DFT results

- hexagonal La$_{3}$CoAl$_{3}$Si$_{2}$ (space group P-62m): DFT (LDA) volume per atom 20.4 Å^3/atom
- tetragonal HfVSi (space group P4/nmm): DFT-PBEsol volume per atom 15.5 Å^3/atom
- orthorhombic Ca$_{2}$PtAu$_{5}$Al$_{4}$ (space group Cmmm): DFT-r2SCAN volume per atom 19.1 Å^3/atom
- monoclinic Ba$_{2}$SiTe$_{4}$ (space group P2$_{1}$/m): DFT-PBEsol volume per atom 35.9 Å^3/atom
- orthorhombic Sr$_{2}$P (space group Pnnm): BLYP volume per atom 40.6 Å^3/atom
- vacancy-ordered double perovskite Rb2WCl6 (space group Fm-3m): vdW-DF-cx volume per atom 26.3 Å^3/atom; vs experiment: volume 27.42 Å³/atom (293 K, diffraction)
- tetragonal ordered Hf$_{0.5}$Ti$_{0.5}$Ru (space group P4/mmm): PET-OMat-S (machine-learned potential) volume per atom 15.9 Å^3/atom
- orthorhombic Hf$_{6}$CdAg$_{5}$ (space group Cmm2): r²SCAN+rVV10 volume per atom 19.3 Å^3/atom
- cubic InTaF$_{6}$ (space group Fm-3m): DFT-PBEsol volume per atom 25.1 Å^3/atom
- orthorhombic Ba$_{3}$SrAsBiO (space group Imm2): DFT-PBEsol volume per atom 32.8 Å^3/atom
- In3GaAl2P6 (space group Pmm2): DFT-PBEsol volume per atom 22.7 Å^3/atom
- tetragonal InNbO$_{4}$ (space group I4$_{1}$md): DFT-r2SCAN volume per atom 12.4 Å^3/atom; vs experiment: InNbO4 (P2/c): volume 11.96 Å³/atom (diffraction)
- trigonal CsYHgBr$_{6}$ (space group P312): PET-OMAD-S+D3(BJ) (machine-learned potential) (remark: doubtful: it relaxed to a cell whose proportions differ from the given one's by over 8%) volume per atom 36.0 Å^3/atom
- CuNi2AuN (space group P4/mmm): DFT-PBEsol volume per atom 11.0 Å^3/atom
- Au3C (space group R-3m): DFT-r2SCAN volume per atom 19.3 Å^3/atom
- trigonal Si$_{5}$C (space group P3m1), (0001) in-plane biaxial strain of +0.8%: optPBE-vdW volume per atom 17.4 Å^3/atom